Calculated properties

In experiments on ZrSiO4 (I41/amd), the volume is 10.97 Å³/atom (diffraction). With PET-MAD-S 1.6+D3(BJ) (machine-learned potential), we obtain for ZrSiO4 in I41/amd a volume of 10.9 Å³/atom.
Calculations on SnGeTe2 in P4/mmm with GGA-PBEsol yield a volume of 28.3 Å³/atom.
Calculations on Br4InNa2Tl in P2/m, No. 10 (-3% strain applied along the [100] axis) with r²SCAN yield a volume of 31.0 Å³/atom.
Calculations on As3B3In2Sb2 in Imm2, No. 44 (at 16 GPa) with PET-MAD-S 1.6 (machine-learned potential) (remark: doubtful: it relaxed to a cell whose proportions differ from the given one's by over 8%) yield a volume of 17.8 Å³/atom.
Calculations on AgAsF12Sb in P1, No. 1 with HSE06+D3(BJ) yield a volume of 14.2 Å³/atom.
With PET-MAD-S 1.6 (machine-learned potential), we obtain for BeCd2S3 in Cmc21 a volume of 20.9 Å³/atom.
Calculations on ZrSiC2 in P3m1 (-2.4% biaxial strain in the (0001) plane) with r²SCAN yield a volume of 13.0 Å³/atom.
Calculations on Co2MgMn in P4/mmm, No. 123 (-1.5% (001) biaxial strain) with HSE03 (remark: doubtful: it relaxed to a cell whose proportions differ from the given one's by over 8%) yield a volume of 15.2 Å³/atom.
With LDA, we obtain for F8OW2 in C2/m, No. 12 (+2.4% (001) biaxial strain) a volume of 14.3 Å³/atom.
With r²SCAN, we obtain for Ba3ZrTi2O9 in P-3m1 a volume of 13.4 Å³/atom.
Calculations on CsRbZnSe in F-43m with PBEsol+D3(BJ) yield a volume of 32.5 Å³/atom.
With rev-vdW-DF2, we obtain for TiVZn4 in P4/mmm a volume of 14.2 Å³/atom.